{"formula": "tetragonal MoNi4", "sg": "I4/m", "xc": "r²SCAN", "computed electronic band gap [eV]": 0.00, "experimental value": "band gap 0 eV (metallic, no gap)"}